With r2SCAN+U, we obtain for monoclinic CuNi₂PtO₅ in Cm (remark: the magnetic order is undecided) a largest local moment of 1.69 μ_B, a magnetic polarization J of 0.24 T and an absolute value of the spin polarization at EF of 30 %.
With HSE06, we obtain for orthorhombic HfV₄O₆ in Pnma a largest local moment of 2.12 μ_B, a magnetic polarization J of 0.00 T and a ferromagnetic stabilization energy relative to the lowest competing magnetic order of -368 meV per magnetic atom.
With r2SCAN+U, we obtain for CuPdO2 in P42/mmc a largest local moment of 0.62 μ_B, a magnetic polarization J of 0.00 T and a ferromagnetic stabilization energy relative to the lowest competing magnetic order of -52.2 meV per magnetic atom.
Calculations on Zn2FeScO5 in P63mc with r2SCAN+U yield a largest local moment of 3.79 μ_B, a magnetic polarization J of 0.00 T and a ferromagnetic stabilization energy relative to the lowest competing magnetic order of -227.6 meV per magnetic atom.
Calculations on orthorhombic Co₃ZnGa₃ in Pmma with r2SCAN yield a largest local moment of 1.01 μ_B, a magnetic polarization J of 0.00 T and an absolute value of the spin polarization at EF of 0.00 %.
Calculations on tetragonal Fe₂CoGe in P4/mmm with r2SCAN yield a largest local moment of 2.88 μ_B, a magnetic polarization J of 1.73 T, an absolute value of the spin polarization at EF of 45 % and a ferromagnetic stabilization energy relative to the lowest competing magnetic order of 67.2 meV per magnetic atom. In experiments on Fe2CoGe (F-43m), the saturation moment per atom is 1.35 μB (polycrystal, 5 K, SQUID magnetometry at 5 T).
Calculations on monoclinic AgFe₄F₁₄ in P2₁/c with HSE06 yield a largest local moment of 4.13 μ_B, a magnetic polarization J of 0.00 T and a ferromagnetic stabilization energy relative to the lowest competing magnetic order of -88 meV per magnetic atom.
With r2SCAN+U+rVV10, we obtain for triclinic InCrBr₇ in P-1 (remark: the magnetic order is undecided) a largest local moment of 2.91 μ_B, a magnetic polarization J of 0.11 T and a ferromagnetic stabilization energy relative to the lowest competing magnetic order of 0.0 meV per magnetic atom.
With r2SCAN+U, we obtain for monoclinic Mn₂O₃ in C2/c a largest local moment of 3.29 μ_B, a magnetic polarization J of 0.00 T and a ferromagnetic stabilization energy relative to the lowest competing magnetic order of -14.7 meV per magnetic atom. When Mn2O3 (Pbca) is measured, the ordered moment is 3.5 μB (for Mn, 2 K, neutron powder diffraction).
Calculations on GaTiO3 in Cmcm with r2SCAN+U yield a largest local moment of 0.74 μ_B and a magnetic polarization J of 0.00 T.
With r2SCAN+rVV10, we obtain for monoclinic FeRuP₃ in C2/m (remark: the magnetic order is undecided) a largest local moment of 0.65 μ_B, a magnetic polarization J of 0.00 T, an absolute value of the spin polarization at EF of 0.00 % and a ferromagnetic stabilization energy relative to the lowest competing magnetic order of -2 meV per magnetic atom.
Calculations on NiGe2O5 in Cm with r2SCAN+U yield a largest local moment of 1.70 μ_B, a magnetic polarization J of 0.00 T and a ferromagnetic stabilization energy relative to the lowest competing magnetic order of -4 meV per magnetic atom.
With r2SCAN, we obtain for tetragonal K₂PtO₄ in I4/mmm a largest local moment of 0.47 μ_B and a magnetic polarization J of 0.00 T.
With HSE06, we obtain for orthorhombic Fe₃GaO₆ in Pna2₁ a largest local moment of 3.93 μ_B, a magnetic polarization J of 0.00 T and a ferromagnetic stabilization energy relative to the lowest competing magnetic order of -196 meV per magnetic atom.
With r2SCAN, we obtain for cubic NbWMn₄ in F-43m a largest local moment of 2.89 μ_B, a magnetic polarization J of 0.00 T, an absolute value of the spin polarization at EF of 0.00 % and a ferromagnetic stabilization energy relative to the lowest competing magnetic order of -90 meV per magnetic atom.
With r2SCAN, we obtain for triclinic BaZrNbSe₅ in P1 a largest local moment of 0.80 μ_B, a magnetic polarization J of 0.00 T and an absolute value of the spin polarization at EF of 0.00 %.